First-principles data

At the GGA-PBE level, CoFe15 (Pm-3m) (remark: doubtful: it includes the strain energy of another functional's geometry) shows a formation energy from the elements of 0.00 eV/atom.

At the WC level, diamond cubic Si (Fd-3m) (at 3 GPa) shows a V/N of 19.5 Å³/atom. When Si (Fd-3m) at ambient pressure is measured, the volume is 20.02 Å³/atom (298 K, diffraction).

At the LDA level, Nb2TaTiN4 (P3m1) ((0001)-plane biaxial strain: -1.5%) shows an electronic DOS in a window of about ±0.2 eV centered on the Fermi energy of 0.247 states/eV per atom.

At the LDA level, ZrTe2 (zirconium(IV) telluride) (P-3m1) shows a V/N of 27.7 Å³/atom.

At the GGA-PBE level, MgRuO3 (R-3) shows a mass density of 5.346 g/cm3, an average nearest-neighbor distance of 2.022 angstrom, a lattice parameter a of 5.105 angstrom, a unit cell dimension c of 14.32 angstrom and a mean distance d_avg of the 6 nearest atoms from the Ru site of 2.024 angstrom.

According to GGA-PBEsol, Li2TaNbO6 (R-3) has an electron effective mass of 0.61 m_e.

According to PET-OMat-S (machine-learned potential), Fe3ZnC (Pm-3m) has a V/N of 10.6 Å³/atom.

At the LDA level, MoAsF (R3m) (+2.25% [1-100] uniaxial strain) shows a calculated lowest direct bandgap of 1.339 eV.

At the PBEsol+SOC level, AlGaN2 (P3m1) shows a calculated band gap of 2.72 eV.

According to GGA-PBEsol, InGaAsSb (Pmm2) (-1.5% uniaxial strain along [010]) has a distance from indium to the furthest atom in its first coordination sphere of 2.774 angstrom and a mean ε_trans of 0.391 %.

According to GGA-PBEsol, Pt3PdSi4 (Pm) has an electronic DOS in a window of about ±0.2 eV centered on the Fermi energy of 0.243 states/eV per atom.

At the HSE03 level, MgTiO3 (magnesium titanium trioxide) (R3m) shows a calculated band gap of 3.46 eV. In the lab, MgTiO3 (R-3) shows a band gap of 3.7 eV (298 K).

According to PBEsol+D3(BJ), BiBaS2F (P4/nmm) has a formation energy from the elements of -2.00 eV/atom.

According to GGA-PBEsol, ScLuLa2O6 (Pm) (constrained to the La2LuYO6 lattice) has a calculated band gap of 3.76 eV.

At the GGA-PBE level, CdNi2Y6 (Immm) shows a magnetic moment of 0.00 μB/atom.

At the GW (G0W0@PBE) level, rock-salt barium monotelluride shows a calculated lowest direct bandgap of 2.941 eV.

At the PET-OMat-S+D3(BJ) (machine-learned potential) level, InSc2Y2N5 (R3m) (+1.5% (0001) biaxial strain, out-of-plane dimension fixed) shows an energy difference ΔE with respect to the unstrained lattice of 7.766 meV/atom and an average in-plane normal stress (+ tensile, − compressive) of 6.259 GPa.

According to GGA-PBEsol, HfSc2O5 (Cmc21) has a calculated band gap of 4.61 eV.

According to GGA-PBEsol, NaAlSi (P4/nmm) (remark: without LO-TO splitting) has a highest phonon wavenumber at q = 0 (without LO–TO splitting) of 400 cm⁻¹.

At the GGA-PBEsol level, Ti3NbSi8 (Pmm2) (-2% [100] uniaxial strain) (remark: doubtful: the average over energy may be far from the value at the Fermi level itself, and can even change the other way) shows an electronic DOS in a window of about ±0.4 eV centered on the Fermi energy of 0.323 states/eV per atom.

At the GGA-PBE level, double perovskite MoNiBa2O6 (external pressure of 4.5 GPa) shows a magnetic moment of 0.20 μB/atom.

According to PET-OMat-S (machine-learned potential), VHfCs2Br6 (P-3m1) has a B_0 of 13 GPa.

According to GGA-PBEsol, Fe6HfGe6 (P6/mmm) (AFM stacking of FM (0001) layers) has a V/N of 13.1 Å³/atom. As measured, Fe6HfGe6 (P6/mmm) has a volume of 13.48 Å³/atom (diffraction).

According to GW (G0W0@PBE), HfO2 (hafnium dioxide) (I41/amd) (constrained to the TiO2 lattice) has a calculated band gap of 6.31 eV. Measurements on unstrained HfO2 (phase not stated) find a band gap of 6.0 eV.